LiCdN in P21/c / SevenNet-l3i5+D3(BJ) (machine-learned potential) / GH: 21.39 GPa / VRH-averaged elastic modulus E: 57.28 GPa / maximum zone-centre vibrational frequency of the computational cell: 522.8 1/cm / VRH Poisson's ratio: 0.339 / polycrystalline P-wave velocity: 3.996 km s⁻¹ / speed of sound (shear waves, polycrystal): 1.971 km s⁻¹
Cd2STe in P3m1 / PET-OMat-S+D3(BJ) (machine-learned potential) / GH: 11.77 GPa / VRH-averaged elastic modulus E: 32.60 GPa / elastic constant C11: 65.03 GPa / elastic constant C12: 40.65 GPa / elastic constant C13: 34.61 GPa / elastic constant C33: 74.20 GPa
ordered Ge0.125Si0.875C in R3m, no. 160 / PET-OMat-S (machine-learned potential) / GH: 177.0 GPa / VRH-averaged elastic modulus E: 411.4 GPa / elastic constant C11: 458.3 GPa / elastic constant C12: 98.54 GPa / elastic constant C13: 50.40 GPa / elastic constant C33: 511.4 GPa
Mg3SSe2 in I-4m2, no. 119 / GGA-PBEsol / GH: 15.99 GPa / VRH-averaged elastic modulus E: 43.45 GPa / elastic constant C11: 78.67 GPa / elastic constant C12: 30.43 GPa / elastic constant C13: 45.47 GPa
TiW2NbSi4 (titanium tungsten niobium silicide) in Pmm2, no. 25 / PET-OMat-S (machine-learned potential) / GH: 43.55 GPa / VRH-averaged elastic modulus E: 120.2 GPa / VRH Poisson's ratio: 0.380 / polycrystalline P-wave velocity: 5.153 km s⁻¹ / speed of sound (shear waves, polycrystal): 2.264 km s⁻¹ / Debye temperature from elastic constants: 307.4 K
ordered Ba0.5Ca0.5Al4 in Cmmm, no. 65 / MACE-MPA-0 (machine-learned potential) / GH: 26.55 GPa / VRH-averaged elastic modulus E: 68.49 GPa
PdPtNi2 intermetallic in R-3m, no. 166 / EAM (force field) / GH: 55.97 GPa / VRH-averaged elastic modulus E: 152.0 GPa / elastic constant C11: 270.3 GPa / elastic constant C12: 143.8 GPa / elastic constant C13: 122.3 GPa / elastic constant C33: 282.8 GPa
HfCr3N4 (hafnium chromium nitride) in Pm-3m, no. 221 / MACE-MPA-0 (machine-learned potential) (remark: not the ground state) / GH: 86.11 GPa / VRH-averaged elastic modulus E: 228.8 GPa / elastic constant C11: 410.3 GPa / elastic constant C12: 128.9 GPa / elastic constant C44: 61.30 GPa / VRH Poisson's ratio: 0.329
Cu2PtNi intermetallic in R3m, no. 160 / MACE-MPA-0 (machine-learned potential) / GH: 69.66 GPa / VRH-averaged elastic modulus E: 184.7 GPa / elastic constant C11: 308.2 GPa / elastic constant C12: 136.8 GPa / elastic constant C13: 107.6 GPa / elastic constant C33: 278.0 GPa
MgPb4S3Se2 in Cm, no. 8 / PET-OMAD-S (machine-learned potential) / GH: 26.30 GPa / VRH-averaged elastic modulus E: 66.81 GPa / VRH Poisson's ratio: 0.270 / polycrystalline P-wave velocity: 3.383 km s⁻¹ / speed of sound (shear waves, polycrystal): 1.898 km s⁻¹ / Debye temperature from elastic constants: 214.5 K
B2NP in P-6m2, no. 187 / rev-vdW-DF2 / GH: 45.42 GPa / VRH-averaged elastic modulus E: 117.2 GPa / elastic constant C11: 440.2 GPa / elastic constant C12: 228.8 GPa / elastic constant C13: 3.14 GPa
BeTe (beryllium telluride) in F-43m, no. 216 / GGA-PBEsol / GH: 40.68 GPa / VRH-averaged elastic modulus E: 99.64 GPa / elastic constant C11: 99.90 GPa / elastic constant C12: 40.49 GPa / elastic constant C44: 50.22 GPa; vs expt.: BeTe (F-43m): C11 89 GPa (film, Raman frequencies of folded acoustic phonons)
LiAg3Cl4 (lithium silver chloride) in C2/m, no. 12 / MACE-MPA-0 (machine-learned potential) / GH: 6.10 GPa / VRH-averaged elastic modulus E: 17.27 GPa
In2AlSb3 in I-4m2 / GGA-PBE (remark: doubtful) / GH: 20.64 GPa / VRH-averaged elastic modulus E: 52.71 GPa / elastic constant C11: 69.80 GPa / elastic constant C12: 20.41 GPa / elastic constant C13: 28.97 GPa / elastic constant C33: 58.28 GPa
Cs2MoTlF6 (cesium molybdenum thallium fluoride) in Fm-3m, no. 225 / MACE-MPA-0 (machine-learned potential) / GH: 8.23 GPa / VRH-averaged elastic modulus E: 22.29 GPa / elastic constant C11: 55.96 GPa / elastic constant C12: 10.41 GPa / elastic constant C44: 3.48 GPa / VRH Poisson's ratio: 0.355
AgSe (silver selenide) in F-43m, no. 216 / PET-MAD-S 1.6 (machine-learned potential) / GH: 4.21 GPa / VRH-averaged elastic modulus E: 12.32 GPa / elastic constant C11: 61.05 GPa / elastic constant C12: 57.81 GPa / elastic constant C44: 7.79 GPa / VRH Poisson's ratio: 0.465